potassium tantalum oxide (KTaO₃) (Pm3̄m, #221) (initially P4/mbm) was studied in MACE-MPA-0 (machine-learned potential), where its enthalpy of formation equals -2.82 eV atom⁻¹. As measured, KTaO3 (Pm-3m) has a formation enthalpy of -1408 kJ/mol (perovskite, powder, calorimetry).
Within PET-OMat-S+D3(BJ) (machine-learned potential), Al₂GaSb₅Sc₂ (Cc, #9) is found to have an enthalpy of formation of -0.14 eV atom⁻¹.
Fe6TeSe5 (R3) was studied in RPBE, where its magnetization M equals 0.00 μ_B/atom.
PbPt₁₀Si₂Sn (Pmmm, #47) (shear strain of +1.8% between the [100] and [010] directions) was studied in PBE, where its D(E) averaged from about 0.4 eV below to about 0.4 eV above EF equals 0.218 states/eV per atom.
Mg₃SSe₇Zn₅ (Pm, #6) was studied in PBEsol+D3(BJ), where its computed band-gap energy equals 1.49 eV.
Within PBEsol, a two-dimensional crystal of diarsenic trioxide (As₂O₃) is found to have an average nearest-neighbor distance of 1.795 Å, an out-of-plane distance between the outermost atoms of 1.960 Å, a unit-cell edge length a of 4.470 Å, a b-axis lattice constant of 8.632 Å and a ⟨d⟩ from the O site to its 2 NNs of 1.810 Å.
GaAlAsSb (Pmm2) was studied in LDA, where its incompressibility equals 64 GPa.
MoTi (Pmm2, #25) was studied in revPBE, where its D(E) averaged from about 0.2 eV below to about 0.2 eV above EF equals 1.107 states/eV per atom.
AuClGaN (R3m, #160) was studied in PBEsol, where its atomic volume equals 14.9 Å^3/atom.
Within PBEsol, rock-salt CsCl (Fm-3m) (+0.5% uniaxial strain along [111]) is found to have an energy difference ΔE with respect to the unstrained lattice of 0.023 meV/atom and a uniaxial stress σ (positive in tension) of 0.052 GPa.
Within PBEsol, NbO₄Ti (Cmmm, #65) is found to have a D(E) averaged from about 0.2 eV below to about 0.2 eV above EF of 0.599 states/eV per atom.
SbBN2 (P3m1) (on the lattice of AlBN2) was studied in PBE, where its D(E) averaged from about 0.2 eV below to about 0.2 eV above EF equals 0.188 states/eV per atom and its Fermi-surface average of vF equals 4.447 10⁵ m/s.
Within PBE0@PBE, ordered Ga₀.₁₂₅Al₀.₈₇₅N (P3m1, #156) (at 4.5 GPa) is found to have a computed band-gap energy of 5.54 eV.
Within LAK, AgCu4Al5 (C2/m) (remark: doubtful: it includes the strain energy of another functional's geometry) is found to have an enthalpy of formation of -0.11 eV atom⁻¹.
ordered InP₀.₈As₀.₂ (Imm2, #44) (ε_[010] = -1.5%, uniaxial) was studied in SevenNet-l3i5 (machine-learned potential), where its energy difference ΔE with respect to the unstrained lattice equals 1.675 meV/atom and its uniaxial stress σ (positive in tension) equals -1.330 GPa.
PbGe2Se3 (P-3m1) (+1.6% biaxial strain in the (0001) plane, other dimensions held) was studied in PBE, where its energy difference ΔE with respect to the unstrained lattice equals 4.395 meV/atom and its average in-plane stress (σxx + σyy)/2 (tensile > 0) equals 1.796 GPa.